Mg1 Ni3 O4 (Pm-3m); r2SCAN; largest atomic moment 1.57 μB; magnetisation 0.00 T; lead of parallel spins over the best other order -183 meV per magnetic atom
Hf1 Mo1 Ta1 Ti1 (F-43m); r2SCAN (remark: the magnetic order is undecided); largest atomic moment 0.41 μB; magnetisation 0.16 T; size of the spin polarisation at Fermi level 11 %; lead of parallel spins over the best other order 0.0 meV per magnetic atom
Cu1 Mg4 O5 (I4/m); r2SCAN+U+rVV10; largest atomic moment 0.73 μB; magnetisation 0.00 T; lead of parallel spins over the best other order -0.7 meV per magnetic atom
spinel CuCr2Te4; r2SCAN; largest atomic moment 3.10 μB; magnetisation 0.36 T; size of the spin polarisation at Fermi level 37 %; lead of parallel spins over the best other order 30 meV per magnetic atom; vs expt.: ordered moment 3.1118 μB (spinel, for Cr, 4.2 K, B site), saturation moment per atom 0.71 μB (approximate value)
Gd1 O6 Y3 (Ia-3); r2SCAN (remark: the magnetic order is undecided); largest atomic moment 6.86 μB; magnetisation 0.54 T; lead of parallel spins over the best other order 0.0 meV per magnetic atom
F6 Fe1 K1 Li1 Tl1 (F-43m); r2SCAN; largest atomic moment 4.02 μB; magnetisation 0.00 T; lead of parallel spins over the best other order -2 meV per magnetic atom
Fe1 Na1 O4 Pt1 (P2/m); r2SCAN+U; largest atomic moment 4.03 μB; magnetisation 0.00 T; lead of parallel spins over the best other order -3 meV per magnetic atom
As2 Ba1 Mn2 (I4/mmm); r2SCAN; largest atomic moment 3.94 μB; magnetisation 0.00 T; lead of parallel spins over the best other order -439 meV per magnetic atom; vs expt.: ordered moment 3.88 μB (for Mn, at 10 K, by neutron diffraction, on a powder)